Calculated properties

Q: What does DFT-r2SCAN give for 2H-carborundum [P6_3mc]?
A: The calculated lowest direct bandgap is 4.407 eV.
In experiments on SiC (3C, F-43m), the smallest direct gap is 6.0 eV (298 K).

Q: What does DFT (LDA) give for Mg3CdO4 [Pm-3m] (ε_biax = -1% in the (001) plane)?
A: The calculated lowest direct bandgap is 3.115 eV.

Task: estimate the DFT-HSE06 result for HfSn3O8 [R-3m].
Answer: calculated lowest direct bandgap 3.371 eV

Task: estimate the DFT-PBE result for WTeMoO9 [P2/m].
Answer: calculated lowest direct bandgap 1.029 eV

Q: What does r²SCAN+rVV10 give for Pb3Ge2Se5 [R-3m] (pressure: 2 GPa)?
A: The calculated lowest direct bandgap is 0.185 eV.
As measured, Pb0.6Ge0.4Se (alloy, Fm-3m) at ambient pressure has a band gap of 0.4 eV (295 K, optical absorption edge).

Q: What does HSE06@PBE give for HfZr3O8 [P-4m2]?
A: The calculated lowest direct bandgap is 6.145 eV.

Task: estimate the HSE06@PBE result for Cs2PbSnI6 [Pmc2_1] (ε_biax = +0.75% in the (001) plane).
Answer: calculated lowest direct bandgap 2.778 eV
In the lab, Cs2PbSnI6 (alloy, Pnma) shows a band gap of 1.35 eV (film, optical absorption onset).

Q: What does PBE0@PBE give for ZrGeSi2O8 [P2/m] (ε_biax = +1% in the (100) plane)?
A: The calculated lowest direct bandgap is 4.212 eV.